DFT results

Task: estimate the the study of a defect (r2SCAN, against HSE06's band edges) result for an O self-interstitial in zircon (O4SiZr).
Answer: defect's formation energy in mid-gap, under the growth that favours it 3.39 eV and interstitial's formation energy in mid-gap, from its element 2.29 eV

Task: estimate the the study of a defect (r2SCAN, against HSE06's band edges) result for Cd on Ir's site in Ir3Si5 (P21/c).
Answer: defect's formation energy in mid-gap, under the growth that favours it 3.26 eV

Task: estimate the r2SCAN result for BRh3Tm (Pm-3m, No. 221) (remark: 4f levels left out).
Answer: theoretical band gap 0.0 eV

Task: estimate the HSE06+D3 result for O2Sm2Te (I4/mmm, No. 139).
Answer: density 7.85 g/cm³ and energy above competing phases -177 meV/atom

Task: estimate the r2SCAN+rVV10 result for F11N5Sb2 (C2/c, No. 15).
Answer: energy of formation -1.6 eV/atom

Q: What does RPBE give for Ag7Al3 (C2/m, No. 12) (slab: large)?
A: The adsorption energy of O by RPBE is -0.819 eV.

Q: What does r2SCAN give for Mn2Ir (Cmcm)?
A: The surface energy of the lowest termination of the easiest face is 2.00 J/m² and the work function of the lowest termination of the easiest face is 4.69 eV.

Q: What does r2SCAN give for the (101) surface of ZrMnIr (Imma)?
A: The surface energy is 2.2 J/m2.

Q: What does r2SCAN give for MoPd7 (C2/m, No. 12)?
A: The net moment is 0.0 μB/atom.

Q: What does r2SCAN give for CuGa3Sr4 (Pmm2, No. 25)?
A: The energy of formation is -0.4 eV/atom.

Task: estimate the r2SCAN result for LiNb2Se4 (P-3m1, No. 164).
Answer: net moment 0.0 μB/atom

Q: What does rev-vdW-DF2 give for CrTe4Zr (P2/m, No. 10)?
A: The volume is 28 Å³/atom.

Task: estimate the r2SCAN+rVV10 result for Ag2CdS2SiTe2 (C2, No. 5).
Answer: shear modulus 15 GPa and Young's modulus 40 GPa

Q: What does r2SCAN give for CeLiO2 (P2_1/c, No. 14)?
A: The theoretical band gap is 0.7 eV.

Q: What does r2SCAN give for PbBi2Nb2O9 (Cmc21)?
A: The volume is 14 Å³/atom.
In the lab, PbBi2Nb2O9 (Cmc21) shows a volume of 13.76 Å³/atom (diffraction).

Q: What does r2SCAN give for Zn3SeS2 (Imm2)?
A: The volume is 21 Å³/atom.

Q: What does HSE06 give for Mo3Ni2O8 (P6_3mc, No. 186)?
A: The energy of formation is -1.8 eV/atom.

Task: estimate the r2SCAN+D4 result for the (0001) surface of Ho3AlC3 (P3m1).
Answer: surface energy 0.5 J/m2

Q: What does r2SCAN give for Ba8O32Sr7W (P1, No. 1)?
A: The volume is 16 Å³/atom.

Task: estimate the r2SCAN+rVV10 result for ZnC6O8N2·2H2O (C2/c, No. 15).
Answer: shear modulus 15 GPa and Young's modulus 38 GPa

Q: What does DD-r2SCANH with spin-orbit coupling give for Sr7ZrSi6O21 (R-3)?
A: The theoretical band gap is 8.1 eV.

Task: estimate the the study of doping limits (r2SCAN+rVV10, against HSE06's band edges) result for CS14 (R-3m, No. 166).
Answer: n-type doping limit below the conduction-band bottom 0.90 eV and p-type doping limit above the valence-band top -0.08 eV

Task: estimate the r2SCAN result for NaCl-type MnN (1 0 0).
Answer: adsorption energy of whole H2O in r2SCAN -0.37 eV

Task: estimate the HSE06 result for brookite (O2Ti).
Answer: energy of formation -3.2 eV/atom
In experiments on it, the formation enthalpy is -941.8 kJ/mol (brookite, 298 K).